DFT results

With GGA-PBE, we obtain for ordered CuIn0.5Ga0.5Se2 (Aem2) a density of 5.380 g/cm³, a mean distance to the nearest neighbour of 2.449 Å, a lattice constant a of 8.164 Å, a lattice constant b of 8.189 Å and a lattice constant c of 11.59 Å. With revTPSS, we obtain for ordered In0.5Ga0.125Sc0.375N (P3m1) a theoretical smallest direct gap of 0.701 eV. With SevenNet-l3i5 (machine-learned potential), we obtain for MgGe2O3 (P4mm) (remark: doubtful: it includes the strain energy of another functional's geometry) an energy of formation of -1.42 eV/atom. Calculations on layered alpha-LiAlO2 (+1.2% equibiaxial strain in (0001)) with GGA-PBEsol yield a volume of 8.2 Å³/atom. In experiments on unstrained LiAlO2 (P41212), the volume is 10.52 Å³/atom (diffraction). With optB88-vdW, we obtain for L12 NbCo3 (Pm-3m) (at 7.5 gigapascals) a density of states within about 0.2 eV of the Fermi level of 0.994 states/eV per atom, a mean Fermi velocity of 2.683 10⁵ m/s, a shear modulus (Hill average) of 145.7 GPa, a Young's modulus (Hill average) of 371.0 GPa, an elastic constant C11 of 411.1 GPa and an elastic constant C12 of 204.1 GPa. With GGA-PBE, we obtain for Ce4AuPdCu2 (Pmmm) a density of states within about 0.2 eV of the Fermi level of 2.337 states/eV per atom. With CHGNet 0.3.0 (machine-learned potential), we obtain for FeMn2CSn (P4/mmm) (+3% uniaxial strain along [100], other dimensions held) an energy relative to the unstrained cell of 4.659 meV/atom and a uniaxial stress, positive in tension of 4.164 GPa. With r²SCAN, we obtain for Ti3C2Si MAX phase (remark: doubtful: it includes the strain energy of another functional's geometry) an energy of formation of -0.96 eV/atom. Calculations on ScTlSe2 (R-3m) with GGA-PBEsol yield a hole mass (harmonic mean over directions) of 0.210 m_e. Calculations on AlAs with GGA-PBE yield a volume of 23.5 Å³/atom. Measurements on it find a volume of 22.67 Å³/atom (diffraction). With MACE-MPA-0 (machine-learned potential), we obtain for Ba2BiTaO6 (P4/mmm) a volume of 16.4 Å³/atom. Calculations on AlGaO3 (R3c) (+1.2% equibiaxial strain in (0001)) with SevenNet-l3i5 (machine-learned potential) yield an energy relative to the unstrained cell of 3.983 meV/atom and a mean in-plane stress, positive in tension of 5.588 GPa. With GGA-PBEsol, we obtain for Li2AgHF2 (P-3m1) (-3% equibiaxial strain in (0001)) an energy relative to the unstrained cell of 8.730 meV/atom and a mean in-plane stress, positive in tension of -4.399 GPa. Calculations on Mo2Co (I4/mcm) with GGA-PBE yield a density of states within about 0.2 eV of the Fermi level of 1.054 states/eV per atom. Calculations on cubic BaF2 with PBE+D3 yield a theoretical band gap of 6.71 eV. Experimentally, it has a band gap of 10.59 eV (fluorite, low temperature). With r²SCAN, we obtain for a sheet of MoSSe an electron affinity of 4.21 eV.